Computed values

A-type Lu2O3, +1.6% uniaxial strain along [0001]; PET-MAD-S 1.6 (machine-learned potential); volume: 12.8 Å³/atom; vs experiment: unstrained Lu2O3 (I213): volume = 14.02 Å³/atom (diffraction)
ScGaAl2As4 (I4/mmm, no. 139); LAK; density of states within about 0.2 eV of the Fermi level: 0.314 states/eV per atom
W3Mo5N8 (P-3m1, no. 164); r2SCAN meta-GGA (remark: doubtful: the cells may differ in a second way, such as a distortion that only some of them made, so their differences needn't come from the stated change); density: 11.81 g/cm³; mean distance to the nearest neighbour: 2.175 Å; lattice constant a: 5.692 Å; lattice constant c: 5.728 Å
NaLiAsPN4 (I-4), -0.75% uniaxial strain along [001]; HSE06@PBE; calculated smallest direct gap: 5.964 eV
GaN (P63/mmc), started as NiAs type; DFT-LDA; calculated smallest direct gap: 1.789 eV; vs experiment: GaN (wurtzite, P63mc): band gap = 3.5 eV
V2SbO5 (I41/amd, no. 141); PBE+U; largest spin moment on one atom: 1.850 μB
BiScAl2O6 (I-42m, no. 121), at 2 GPa; DFT-LDA; volume: 9.7 Å³/atom
Rb4PtPdF12 (R-3m, no. 166), at 6 GPa; HSE06@PBE; calculated smallest direct gap: 3.745 eV
cubic perovskite SrTiO3, +1% uniaxial strain along [001]; DFT (PBE); volume: 12.3 Å³/atom; vs experiment: unstrained SrTiO3 (Pm-3m): volume = 11.85 Å³/atom (diffraction)
Cr3CoPdNi (P4mm, no. 99); PET-OMat-S (machine-learned potential); lowest optical phonon at the zone centre (negative if imaginary): 108.1 cm⁻¹
InGa4P2As3 (R3m, no. 160); DFT (PBEsol); hole mass (harmonic mean over directions): 0.101 m_e
WC-type TaC; DFT (PBE) (remark: without LO-TO splitting); highest zone-center phonon frequency: 502 cm-1
Sr2TiSnO6 (P4/mmm, no. 123); r2SCAN meta-GGA; volume: 12.7 Å³/atom
Si2CGe (Pmn21, no. 31); DFT (PBEsol); formation energy: 0.15 eV/atom
Mg2CdZnSe4 (Pm, no. 6), -2% uniaxial strain along [100]; DFT (PBE) (remark: without LO-TO splitting); highest zone-center phonon frequency: 283 cm-1
Hg2TeS (R-3m, no. 166); DFT (PBE); volume: 24.3 Å³/atom
Sr2ZrSnO6 (Amm2, no. 38), at 2 GPa; PET-OMat-S (machine-learned potential); volume: 14.0 Å³/atom
Cr2PAs (P-6m2, no. 187), at 6 GPa; DFT (PBE); lattice constant a: 3.445 Å; lattice constant c: 5.501 Å; density: 6.164 g/cm³; mean distance to the nearest neighbour: 2.399 Å; shortest distance from As to its first shell of neighbours: 2.458 Å; longest distance from As to its first shell of neighbours: 2.458 Å
TiO2 (P42/nmc, no. 137), at 2 GPa; HSE06 hybrid DFT; calculated band gap: 3.92 eV; vs experiment: TiO2 (phase not stated) at ambient pressure: band gap = 3.0 eV (298 K)
La11CrNi3Ge6 (Cm, no. 8); DFT (PBE); lattice constant a: 18.63 Å; lattice constant b: 4.403 Å; lattice constant c: 14.21 Å; β of the conventional cell: 106.0 °
BaSrZr2O6 (Amm2, no. 38), -0.5% uniaxial strain along [001]; DFT (PBEsol); lattice constant a: 8.316 Å; lattice constant b: 5.889 Å; lattice constant c: 5.865 Å; density: 5.821 g/cm³; mean distance to the nearest neighbour: 2.208 Å; shortest distance from Sr to its first shell of neighbours: 2.703 Å
Ti2Sn2S5Se3 (Pm, no. 6); r2SCAN+D3(BJ) (remark: doubtful: the average over energy may be far from the value at the Fermi level itself, and can even change the other way); density of states within about 0.4 eV of the Fermi level: 0.198 states/eV per atom
TiVSn2S8 (C2/m, no. 12); DFT-LDA; net magnetic moment: 0.09 μB/atom
HgBa2CoO4 (P4/mmm, no. 123), +1.5% uniaxial strain along [100]; HSEsol; calculated band gap: 0.00 eV